Sb2AsTe2 (C2/m) by r2SCAN-L (remark: doubtful: it includes the strain energy of another functional's geometry) -> E_form -0.05 eV per atom
La2PdZn (P21/m) by r2SCAN -> E_form -0.56 eV per atom
Sc3Ag2Ga4 (C2/m) by PET-OMAD-S (machine-learned potential) -> E_form -0.55 eV per atom
LaCoO3 (R-3c) by PBEsol -> E_form -2.37 eV per atom; vs measured: formation enthalpy = -1232 kJ/mol (powder, 298.15 K, acid solution calorimetry)
CaIrPtSi2 (P4/nmm) by optB86b-vdW (remark: doubtful: it includes the strain energy of another functional's geometry) -> E_form -0.95 eV per atom
MgGa2Se2Te2 (C2) by PET-OMat-S+D3(BJ) (machine-learned potential) -> E_form -0.59 eV per atom
LaScTiRuO6 (R3) by r2SCAN+rVV10 (remark: doubtful: it includes the strain energy of another functional's geometry) -> E_form -3.04 eV per atom
WRuNiSi3 (R3m) by MACE-MPA-0 (machine-learned potential) -> E_form -0.15 eV per atom
Ag2V2TiS6 (C2/m) by BLYP (remark: doubtful: it includes the strain energy of another functional's geometry) -> E_form -0.78 eV per atom
Au3TaSeS3 (R3m) by r2SCAN -> E_form -0.40 eV per atom
Sc5Bi4Te (I4/m) by GAM (remark: doubtful: it includes the strain energy of another functional's geometry) -> E_form -0.22 eV per atom
In2AlGaO6 (Cm) by LDA (remark: doubtful: it includes the strain energy of another functional's geometry) -> E_form -2.24 eV per atom
Ba2MgSi2O7 (P-421m) by PBEsol -> E_form -3.07 eV per atom
Ga7Te10 (R32) by MACE-MPA-0 (machine-learned potential) -> E_form -0.37 eV per atom; vs measured: formation enthalpy = -958 kJ/mol (relying on a tabulated enthalpy of Ga₂Te₃, at 298 K, by the electromotive force method)
TiAlBrCl5 (P1) by MACE-MPA-0 (machine-learned potential) -> E_form -1.50 eV per atom
Ru2PtNiAl4 (P4/mmm) by r2SCAN -> E_form -0.86 eV per atom